Computed values

When CaCd2As2 [P-3m1, no. 164] is calculated with PBEsol (remark: without LO-TO splitting), the maximum zone-center phonon frequency (no LO-TO splitting) is 185 cm⁻¹. When CdZn2S2Se [I-4m2, no. 119] is calculated with PET-OMat-S (machine-learned potential), the single-crystal elastic constant C44 is 35.39 GPa, the VRH Poisson's ratio is 0.307, the vL (polycrystal) is 4.489 km/s, the transverse elastic wave velocity in the polycrystal is 2.368 km/s and the ΘD (elastic) is 276.2 K. We ran r2SCAN on L10 TiGa [P4/mmm] and found that its resistivity ρ at 300 K is 15 μΩ cm. In the lab, Pb (Fm-3m) shows a = 4.95 Å (298 K, bulk) and a density of 11.337 g/cm³ (specific gravity at 60/60 F). We ran PBEsol on Pb [Fm-3m, no. 225] and found that its unit-cell edge length a is 4.938 Å, its calculated density is 11.43 g cm⁻³, its mean nearest-neighbour distance is 3.491 Å and its average distance from Pb to its 12 nearest neighbors is 3.491 Å. When half-Heusler TiPtGe (at 12 GPa) is calculated with GW (G0W0@PBEsol), the calculated direct gap Eg,dir is 2.413 eV. In the lab, Sn (diamond cubic (alpha-Sn), Fd-3m) shows a highest zone-centre phonon of 198 cm⁻¹ (film, 300 K, Raman spectroscopy). When α-Sn (+1% biaxial strain in the (001) plane) is calculated with GFN1-xTB (tight binding) (remark: without LO-TO splitting), the maximum zone-center phonon frequency (no LO-TO splitting) is 213 cm⁻¹. We ran r2SCAN on hexagonal close-packed Os (at 4.5 GPa) and found that its (ρλ)_ab is 6.459 10⁻¹⁶ Ω m² and its (ρλ)_c is 4.312 10⁻¹⁶ Ω m². When B2NP [P3m1] is calculated with revPBE, the directionally averaged hole effective mass (harmonic mean) is 0.327 m0.